DFT results

HSE06 run on PdPtNi4Mn2 [Pmmm, orthorhombic], under biaxial strain of +1.5% in the (001) plane finished: calculated E_g = 0.00 eV
HSE06 run on HfSn2O6 [P-31m] finished: calculated E_g = 4.73 eV
HSE06 run on ZnTl3AsSe4 [P1] finished: calculated E_g = 0.74 eV
evGW0@r2SCAN run on carbon bisulfide [P4_2/mnm, tetragonal] finished: calculated E_g = 6.42 eV
rev-vdW-DF2 run on gamma-gallium monoselenide, uniaxially strained by +2.4% along [1-100] finished: calculated E_g = 0.43 eV; vs measured: unstrained GaSe (R3m): band gap 2.1 eV (Photoluminescence)
AM05 run on ordered Mo0.375W0.625 [Im-3m, cubic] finished: calculated E_g = 0.00 eV
HSE06 run on chromium ditelluride [Pnnm, orthorhombic] (remark: not the ground state) finished: calculated E_g = 0.00 eV
r2SCAN run on Ta8Nb2CrMo [I4/mmm] finished: calculated E_g = 0.00 eV
HSE06 run on Zr4In2AlGa [Cmmm] finished: calculated E_g = 0.00 eV
HSE06 run on Ga3AlPSb3 [R3m] finished: calculated E_g = 0.00 eV
HSE06 run on Re2S2TeSe [Imm2, orthorhombic] (remark: doubtful) finished: calculated E_g = 0.35 eV
r2SCAN+rVV10 run on alpha-tetrathiafulvalene (C6H4S4) finished: calculated E_g = 1.37 eV
r2SCAN+SOC run on Ca2AsI [P3m1, trigonal], shear strain of +2.25% between the [0001] and [1-100] directions finished: calculated E_g = 2.20 eV
r2SCAN run on RhK3O4 [I4/mmm, tetragonal] finished: calculated E_g = 0.00 eV
HSE06 run on Sn2Pd5 [P4/mmm, tetragonal] finished: calculated E_g = 0.00 eV
HISS run on Ni9TiZrY [R3m, rhombohedral], under biaxial strain of +2% in the (0001) plane finished: calculated E_g = 0.00 eV